DFT results

r2SCAN+rVV10 run on (010) orthorhombic Ta2O5 surface (Cmmm), 12.9 Å film finished: calculated E_g^dir = 2.428 eV; vs observed: bulk Ta2O5 (Amm2): band gap = 4.0 eV (powder, diffuse reflectance)
DFT-LDA run on (11-20) trigonal InSc2N3 surface (P3m1), 3.4 Å film finished: calculated E_g^dir = 1.476 eV
HSE06@PBE run on NaBiS2 (R-3m), (11-20) surface, 8.0 Å film finished: calculated E_g^dir = 2.667 eV; vs observed: NaBiS2 (alloy, Fm-3m): band gap = 1.4 eV (nanostructure, optical absorption)
HSEsol run on InAlO3 (R3m), (11-20) surface, 9.8 Å film finished: calculated E_g^dir = 2.767 eV
DFT (PBE) run on (11-20) trigonal GaAlNAs surface (P3m1), 7.0 Å film finished: calculated E_g^dir = 0.946 eV
PBE0@PBE run on (001) NaCl surface, 5.6 Å film finished: calculated E_g^dir = 7.155 eV; vs observed: bulk NaCl (NaCl structure, Fm-3m): band gap = 8.5 eV (approximate value)
HSE06@PBE run on monoclinic YBi2SbS6 (Cm) finished: calculated E_g^dir = 1.672 eV
HSE06@PBE run on MgO, (110)-oriented slab, about 8 Å thick, with Cd for the outermost Mg finished: calculated E_g^dir = 2.416 eV